When ordered Mg₀.₂Zn₀.₈S₀.₆Se₀.₄ in R3m is calculated with evGW0@PBEsol, the theoretical bandgap is 2.92 eV. We ran vdW-DF3-opt1 on Se₄O₉ in R3̄ (-3% biaxial strain in the (0001) plane) and found that its volume is 11.8 Å^3/atom. When GaAlNP in Cc is calculated with DFT-PBEsol, the isotropic aggregate VS is 4.200 km/s and the elastic Debye temperature θD is 565.3 K. We ran r2SCAN-L on CoSn₂ in Fm3̄m and found that its DOS within ~0.4 eV of EF is 0.693 states/eV per atom. We ran DFT-HSE06 on HfZrMoN₂ in R3m and found that its DOS within ~0.2 eV of EF is 0.345 states/eV per atom. We ran DFT-r2SCAN on MoW₂Ru₉ in P3̄m1 and found that its minimum optical phonon frequency ω_min at the Γ point (imaginary modes negative) is 95.66 cm^-1. When V6PtZn in Pm-3 is calculated with DFT-PBEsol, the minimum optical phonon frequency ω_min at the Γ point (imaginary modes negative) is 131.6 cm^-1. We ran r2SCAN+D3(BJ)-ATM on Ba3SrGe2S8 in Pm and found that its harmonic average of the effective mass of holes over crystal directions is 0.704 m_0. When Mg4AuCu in I422 is calculated with SOGGA11, the DOS within ~0.2 eV of EF is 0.363 states/eV per atom. We ran DFT-r2SCAN on Nb₂CuCS₂ in P3m1 (at 10 GPa) and found that its volume is 13.9 Å^3/atom. Experiment gives unstrained BP (F-43m) a band gap of 2.0 eV (298 K). When BP in P6̄m2 (-1% uniaxial strain along [1-100]) is calculated with LMBJ, the theoretical bandgap is 1.02 eV. We ran DFT-r2SCAN on SiCN₂ in Pmn2₁ and found that its average electronic part of the relative permittivity is 5.136 and its isotropically averaged refractive index n(λ → ∞) is 2.266. When TaMnIrAl in F4̄3m (+1.5% uniaxial strain along [111], other dimensions held) is calculated with optPBE-vdW, the strain energy is 3.705 meV per atom and the stress along the uniaxial loading direction (positive for tension) is 5.527 GPa. When Ta₃Se in Pm3̄n is calculated with HSE03, the minimum optical phonon frequency ω_min at the Γ point (imaginary modes negative) is 79.04 cm^-1. When Sr2AuN in R3m is calculated with evGW0@r2SCAN, the theoretical Eg^dir is 1.081 eV. When Ca₄PBiO in I4mm is calculated with DD-r2SCANH, the theoretical bandgap is 2.01 eV. We ran DFT-PBEsol on Pd₅AuCu₂ in I4/mmm and found that its theoretical bandgap is 0.00 eV. We ran DFT-r2SCAN on Sc₆O in P3̄1m (at 1 GPa) and found that its volumetric change is -1.382 %. We ran DFT-r2SCAN on Cu2Sn in P-3m1 (on the lattice of Cu2Al) and found that its DOS within ~0.2 eV of EF is 0.278 states/eV per atom. In experiments on HgSe (F-43m), the highest zone-centre phonon is 133 cm⁻¹ (90 K, Raman scattering). We ran DFT-PBEsol on tiemannite (HgSe) (remark: without LO-TO splitting) and found that its highest-frequency Γ mode without LO–TO splitting is 125 cm^-1. Experimentally, Hf0.5Ti0.5O2 (orthorhombic, Pbcn) has an optical gap of 3.42 eV (film, as deposited, indirect allowed transition, XPS Hf:Ti 0.48:0.52, optical absorption). We ran DFT-HSE06 on ordered Hf₀.₅Ti₀.₅O₂ in I4̄m2 and found that its theoretical bandgap is 3.77 eV. When K2AuSb in Cmcm is calculated with PET-OMAD-S (machine-learned potential) (remark: without LO-TO splitting), the highest-frequency Γ mode without LO–TO splitting is 181 cm^-1. When Rb₂AuF in R3̄m is calculated with TPSS, the volume is 32.2 Å^3/atom. When NiCuSn₄ in P4/mmm (+1.2% shear strain between [110] and [001]) is calculated with HSE12s, the DOS within ~0.2 eV of EF is 0.342 states/eV per atom, the strain energy is 0.271 meV per atom and the stress in shear is 0.308 GPa.